DFT results

Calculations on monoclinic C2H6Hg (space group No. 14) with GW (G0W0@HSE06) yield a calculated direct gap E_g,dir of 6.609 eV.
With TPSS, we obtain for delafossite ScCuO2 (space group R-3m) (+4.5% biaxial strain in the (0001) plane) a calculated direct gap E_g,dir of 2.317 eV. Experimentally, unstrained ScCuO2 (3-layer polytype, R-3m) has an optical gap of 3.88 eV (powder, UV-vis absorption spectra).
Calculations on Na2ZnSiSe4 (space group I-4) (at 2 GPa) with HSE yield a calculated direct gap E_g,dir of 3.355 eV and a hole conductivity effective mass (directional harmonic mean) of 0.533 mₑ.
With HSE, we obtain for monoclinic ordered In0.4Ga0.6P0.8As0.2 (space group No. 8) (under an applied pressure of 6 GPa) a calculated direct gap E_g,dir of 2.173 eV.
With HSE, we obtain for orthorhombic Ca3 N1 P2 Y1 (space group No. 71) (+0.75% strain applied along the [001] axis) a calculated direct gap E_g,dir of 1.669 eV.
With HSE12, we obtain for trigonal In1 O3 Sn1 (space group No. 162) (under biaxial strain of -2.4% in the (0001) plane, other dimensions fixed) a calculated direct gap E_g,dir of 3.334 eV and a median optical excitation energy of 8.850 eV.
With HSE03, we obtain for tetragonal ordered Hg0.4Zn0.6S0.8Se0.2 (space group No. 119) a calculated direct gap E_g,dir of 1.532 eV.
With DSH, we obtain for Sr2AuAsO6 (space group C2/m) a calculated direct gap E_g,dir of 4.329 eV.